Simulation summary

With r2SCAN+D4, we obtain for orthorhombic ThPBr (Pmmn) a magnetization M of 0.00 Bohr magnetons per atom.
Calculations on orthorhombic TbRe2SiC (Cmcm) with r2SCAN yield a V/N of 15.5 A^3/atom.
With our DFT code (PBEsol), we obtain for Si: the Si(001) surface with 2 B and 4 H added, structure 3aeaa5 an energy difference ΔE with respect to the starting configuration of -3.13 eV.
Calculations on rhombohedral BaFeO3 (R3m) with r2SCAN+U yield a calculated E_g (direct) of 0.95 eV.
With a learned potential, on slabs that it relaxed and DFT didn't, we obtain for Ba2ErCu3 (P3m1) (face: (0 0 1)) an area-weighted surface energy of the Wulff shape (MLIP-relaxed slabs, no DFT relaxation) of 0.52 J/m^2, a fractional contribution of the dominant facet family to the Wulff surface area, using MLFF-relaxed rather than DFT-relaxed slabs of 48 %, an equilibrium morphology flatness from MLFF-optimised slabs without DFT re-optimisation of 2.18, an elongation of the Wulff polyhedron based on surface slabs relaxed by a machine-learned force field instead of DFT of 1, a Wulff shape sphericity (MLIP-relaxed slabs, no DFT relaxation) of 0.84 and a relative area of the {001} form in the equilibrium morphology (slabs optimised with a machine-learning force field, not by DFT) of 48 %.
Calculations on CeNH (R-3m) with HSE06 yield a calculated E_g (direct) of 2.33 eV.
With r2SCAN, we obtain for a (10-14)-oriented rhombohedral YAlO3 surface (R-3c) an ionisation energy of 6.74 eV.
Calculations on MgCdSeTe on In2AsSb at +0% strain, anion first with our DFT code (PBE) (remark: positive if it keeps its carrier in the second material) yield a valence-band offset ΔE_v of 0.617 eV and a conduction band offset (CBO) of 1.11 eV.
Calculations on trigonal In2TeO6 (P312) with r2SCAN+rVV10 yield a mass density of 6.84 g/cc, a formation energy with respect to competing phases of 89 meV/atom and a cohesive energy (E_coh) of 4.33 eV atom⁻¹.
With r2SCAN+rVV10, we obtain for the (100) surface of K4Li2BiSb (Pmma) a semilocal ionization energy of 1.85 eV and an electron affinity at the semilocal level of 0.98 eV.
Calculations on Au4TiTe4 (P-43m) with HSE06 yield a calculated E_g (direct) of 1.18 eV.
With HSE06, we obtain for monoclinic TlSbO2 (P2/c) a calculated E_g (direct) of 1.69 eV.
Calculations on ThPt3B (P4mm) with r2SCAN+rVV10 yield an E_f of -0.99 eV atom⁻¹.
With PBEsol, harmonic, we obtain for Sr3CaSnO6 (R-3c) a lowest non-acoustic phonon frequency at Γ using the PBEsol functional (negative values denote imaginary modes) of 105 1/cm, a PBEsol wavenumber of the highest mode at q = 0 with no LO-TO correction of 585 1/cm, a lowest phonon frequency at cell-doubling q-points (PBEsol, negative if imaginary) of 68 1/cm, a PBEsol minimum phonon frequency ω_min (negative if imaginary, otherwise set to 0) of 0 1/cm, a maximum lattice vibrational frequency at the PBEsol level of 590 1/cm and an average phonon wavenumber in GGA-PBEsol of 272 1/cm.
When GeI2 (P-3m1) is measured, the band gap is 2.59 eV (optical measurement). Calculations on rhombohedral GeI2 (R-3m) with HSE06 yield a calculated E_g (direct) of 2.60 eV.
In experiments on GeSe (Pnma), the cohesive energy is 642 kJ/mol (heats of formation). In experiments on GeSe (orthorhombic, Pnma), the density is 5.52 g/cm³. With r2SCAN+rVV10, we obtain for rhombohedral GeSe (R-3m) a mass density of 5.30 g/cc and a cohesive energy (E_coh) of 3.62 eV atom⁻¹.
Calculations on a (0001)-oriented CdI2-type MgI2 surface with band alignment in G0W0 (on r2SCAN's bands) yield a G₀W₀ ionisation potential (IP) of 8.02 eV and an electron affinity χ of the lowest-energy surface from G_0W_0 of 2.32 eV.
With r2SCAN, we obtain for Ag3Te2 (P4/nmm) an E_f of -0.03 eV atom⁻¹.
With r2SCAN+rVV10, we obtain for trigonal LiPbIO6 (P312) an E_f of -0.91 eV atom⁻¹.
With VASP (PBE-D3), we obtain for the C2H4···Ca adsorption complex with Ca embedded in MgO(001) a binding energy of 0.296 eV.
Calculations on ZrCuAu (I4mm) with r2SCAN (remark: the magnetic order is undecided) yield a maximum local magnetic moment of 0.20 Bohr magnetons, a J_s of 0.08 T, an unsigned degree of spin polarisation at E_F of 30 % and an energy gain of the FM state over the most stable alternative spin configuration of -1 meV per magnetic atom.
Calculations on monoclinic LuAgTe2 (P2/m) with HSE06 yield a calculated E_g (direct) of 1.69 eV.
With r2SCAN, we obtain for hexagonal NaTaO2 (P6_3/mmc) a V/N of 10.8 A^3/atom.
Calculations on a (001)-oriented tetragonal ThRu2As2 surface (I4/mmm) with PET-MAD, on structures that it relaxed and DFT didn't (remark: on (001), nearest to As) yield a machine-learned force field (MLFF) energy of side-by-side N2 dissociation products at MLFF-optimized geometries of -1.54 eV.
With r2SCAN+rVV10, against HSE06's band edges, we obtain for a H interstitial (H_i) in cubic K2PdH6 (Fm-3m) a donor level of interstitial hydrogen below the conduction-band minimum of 1.78 eV, a defect acceptor level above the valence band edge of 3.62 eV and a depth ΔE of the deepest defect level from the closer of E_c and E_v of 1.78 eV.
With HSE06, we obtain for orthorhombic InAlS3 (Pnnm) a calculated band gap of 2.92 eV.
Calculations on thortveitite-type Cd2V2O7 with r2SCAN yield a mass density of 4.71 g/cc, a formation energy with respect to competing phases of -41 meV/atom and a cohesive energy (E_coh) of 5.02 eV atom⁻¹.
Experiment gives BiCu3S3 (P212121) a formation enthalpy of -209.9 kJ/mol (powder, 298 K, EMF with solid electrolyte). With r2SCAN+rVV10, we obtain for orthorhombic BiCu3S3 (P2_12_12_1) an E_f of -0.29 eV atom⁻¹.
Calculations on tetragonal SrB2C2 (P4/mbm) with r2SCAN yield a calculated band gap of 0.00 eV.
Calculations on monoclinic MnNi3Ga3Si2 (Cm) with r2SCAN yield a magnetization M of 0.00 Bohr magnetons per atom.
With r2SCAN+rVV10, we obtain for orthorhombic LiCuO2 (Cmme) a magnetization M of 0.00 Bohr magnetons per atom.
With PBEsol Born-Oppenheimer dynamics with relativistic knock-on kinematics, we obtain for GaP (Cd knock-on, strain −2%) a minimum electron kinetic energy for displacement (E_min) of 294 keV.